Simulation summary

r²SCAN gives monoclinic RbNi$_2$O$_4$ in P2$_1$/m a ΔH$_f$ of -1.3 eV/atom.

r²SCAN predicts that tetragonal SrMnGe$_2$ in I$\bar{4}$m2 has a ΔH$_f$ of -0.5 eV/atom.

In the lab, TbO(OH) (monoclinic, P21/m) shows a density of 6980 kg/m³, or 6.98 g/cm³. r²SCAN predicts that tetragonal terbium oxyhydroxide (TbO(OH)) in P$\bar{4}$2$_1$m has a theoretical density of 7.49 g/cm3 and a formation energy with respect to competing phases of -32 meV/atom.

r²SCAN+rVV10 gives orthorhombic RbCu$_2$TaTe$_4$ in Ama2 a magnetic moment of 0.0 μB per atom.

When YPt (Pnma) is measured, the formation enthalpy is -208 kJ/mol (powder, direct synthesis calorimetry at 1473 K). PBE gives cubic YPt in Pm$\bar{3}$m a ΔH$_f$ of -1.2 eV/atom.

r²SCAN gives tetragonal KNi$_2$P$_2$ in I4/mmm a ΔH$_f$ of -0.6 eV/atom.

r²SCAN+U predicts that monoclinic bismuth manganite in C2/c has a ferromagnetic stabilization energy relative to the lowest competing magnetic order of 29 meV per magnetic atom.

r²SCAN gives monoclinic Hf$_4$Nb$_2$BeP in C2 a theoretical density of 10.84 g/cm3, a formation energy with respect to competing phases of 63 meV/atom, an atomization energy per atom of 6.10 eV/atom and a DOS at the Fermi level of 0.74 per eV per atom.

DFT (HSE06) gives tetragonal iron phosphate (FePO$_4$) in I$\bar{4}$ (start: HSE06) a bandgap of the HSE06 calculation used as input to G0W0 of 4.45 eV.

When Au2Al (phase not stated) is measured, the band gap is 0 eV (metallic, no gap). r²SCAN gives orthorhombic Au$_2$Al in Pnma a theoretical energy band gap of 0.0 eV.

r²SCAN gives tetragonal Au$_2$MnGa in I4/mmm a G-modulus of 23 GPa and a Young's modulus of 66 GPa.

Experimentally, Rb2CoI4 (P21/m) has a volume of 43.51 Å³/atom (diffraction). r²SCAN gives monoclinic Rb$_2$CoI$_4$ in P2$_1$/m a cell volume per atom of 44 Å³/atom.